Computed values

formula	symmetry	system	theory	remark	result	observed
HfS	P6₃mc, hexagonal	-	DFT-r2SCAN	-	volume 21 Å³/atom	-
Bi₂FeMnO₆	R3, rhombohedral	-1.5% biaxial strain in the (0001) plane	DFT-PBEsol	-	net magnetic moment 0.7 μB/atom	-
Fe3GaB	Pm-3m	spins ferromagnetic	WC	-	density of states within about 0.4 eV of the Fermi level 0.880 states/eV per atom; spin polarisation near the Fermi level -50.28 %; largest spin moment on one atom 1.420 μB	-
Au3In	P-3m1	-	DFT-r2SCAN	doubtful: it includes the strain energy of another functional's geometry	formation energy 0.0 eV/atom	-
HfN₂Nb	P4/mmm, tetragonal	-	DFT-PBEsol	-	density of states within about 0.2 eV of the Fermi level 0.414 states/eV per atom; mean Fermi velocity 8.888 10⁵ m/s	-
Al₂BaO₆Sn	R32, rhombohedral	at 7.5 GPa	PBE0@PBE	-	calculated band gap 2.4 eV	-
cubic Laves phase Al₂La	-	-	DFT-PBEsol	-	volume 22 Å³/atom	-
Br₆CsGe₂K	Pm, monoclinic	-2% uniaxial strain along [100]	DFT-r2SCAN	-	longest distance from Ge to its first shell of neighbours 2.500 Å; mean transverse strain 0.682 %	-
LuSbO3	R-3	-	DFT-PBEsol	-	volume 14 Å³/atom	-
FePdPt₂	Pmmm, orthorhombic	-	DFT-PBE	-	density of states within about 0.2 eV of the Fermi level 0.883 states/eV per atom; mean Fermi velocity 3.830 10⁵ m/s; spin polarisation near the Fermi level -7.26 %; largest spin moment on one atom 3.129 μB	-
S₂Sn	-	two-dimensional crystal, +3% biaxial strain in its plane	DFT-PBE	-	mean distance to the nearest neighbour 2.629 Å; height between the outermost atoms 2.881 Å; shortest distance from Sn to its first shell of neighbours 2.629 Å; longest distance from Sn to its first shell of neighbours 2.629 Å	-
AlH₆La	R3̄m, rhombohedral	-	DFT-HSE06	-	calculated band gap 3.4 eV	-
PtNi3	Cmmm	-	MACE-MPA-0 (machine-learned potential)	-	formation energy 0.0 eV/atom	-
BInN₂	Cm, monoclinic	-	rev-vdW-DF2	-	formation energy -0.1 eV/atom	-
NbO₈Si₂Y	I4̄m2, tetragonal	-	MACE-MPA-0+D3(BJ) (machine-learned potential)	-	shear modulus (Hill average) 78.85 GPa; Young's modulus (Hill average) 208.5 GPa; elastic constant C11 348.8 GPa; elastic constant C12 66.67 GPa; elastic constant C13 129.0 GPa; elastic constant C33 442.1 GPa	-
diamond cubic Si	-	-	DFT (LDA)	-	Poisson's ratio (Hill average) 0.224; Vickers hardness (empirical estimate) 9.901 GPa; longitudinal speed of sound in a polycrystal 8.791 km/s; transverse speed of sound in a polycrystal 5.245 km/s; elastic Debye temperature 641.4 K	Poisson's ratio 0.28 (diamond cubic, 300 K, (100) orientation), Knoop hardness 1100 kgf/mm² (298 K), longitudinal speed of sound 9.05 km/s, transverse speed of sound 5.84 km/s (approximate, anisotropic), Debye temperature 647 K
WTa2	P-3m1	-	DFT-PBE	-	calculated band gap 0.0 eV	-
InKOSe	Pmm2, orthorhombic	-1.2% uniaxial strain along [100]	LAK	-	calculated band gap 0.0 eV	-
Br₆CdPb₂	P3m1, trigonal	-	DFT (LDA)	without LO-TO splitting	highest zone-center phonon frequency 166 cm-1	-
AsCsF₆	R3̄, rhombohedral	-	DFT-PBEsol	without LO-TO splitting	highest zone-center phonon frequency 660 cm-1	-
AlNbO₆Pb₂	Pmm2, orthorhombic	-	DFT-r2SCAN	-	calculated smallest direct gap 1.839 eV	-
t-HfO₂	-	-3.6% biaxial strain in the (100) plane	revPBE	-	volume 11 Å³/atom	unstrained HfO2 (P21/c): volume 11.53 Å³/atom (diffraction)
Li4AgInSn2	R-3m	+0.75% uniaxial strain along [11-20]	DFT-PBE	-	density of states within about 0.2 eV of the Fermi level 0.336 states/eV per atom; energy relative to the unstrained cell 0.129 meV/atom; uniaxial stress, positive in tension 0.375 GPa	-
FeS	P6₃/mmc, hexagonal	-	PET-OMat-S (machine-learned potential)	-	volume 12 Å³/atom	FeS (P-62c): volume 15.08 Å³/atom (294 K, diffraction)
AlAs₄Ga₂In	P4̄m2, tetragonal	-	PET-OMAD-S+D3(BJ) (machine-learned potential)	-	lowest optical phonon at the zone centre (negative if imaginary) 45.97 cm⁻¹	-
C₃NbWZr	P3m1, trigonal	-	DFT-PBEsol	-	volume 11 Å³/atom	-
AlGaP₂	P3m1, trigonal	-	DFT-PBE	without LO-TO splitting	highest zone-center phonon frequency 425 cm-1	-
PbSe₂Zn	P3m1, trigonal	-	PET-MAD-S 1.6 (machine-learned potential)	without LO-TO splitting	highest zone-center phonon frequency 205 cm-1	-
HgPb₂S₃	P3m1, trigonal	-	DFT-PBEsol	-	calculated band gap 0.4 eV	-
HfNb	Cm, monoclinic	-	DFT-r2SCAN	-	volume 20 Å³/atom	-
β-tridymite SiO2	P63/mmc	+1.6% biaxial strain in the (10-10) plane	GLLB-SC	-	calculated smallest direct gap 9.886 eV	unstrained SiO2 (P42/mnm): optical gap 8.75 eV (single crystal, 290 K, optical absorption threshold)
YPb2Ge2	P-3m1	-	DFT (LDA)	-	volume 26 Å³/atom	-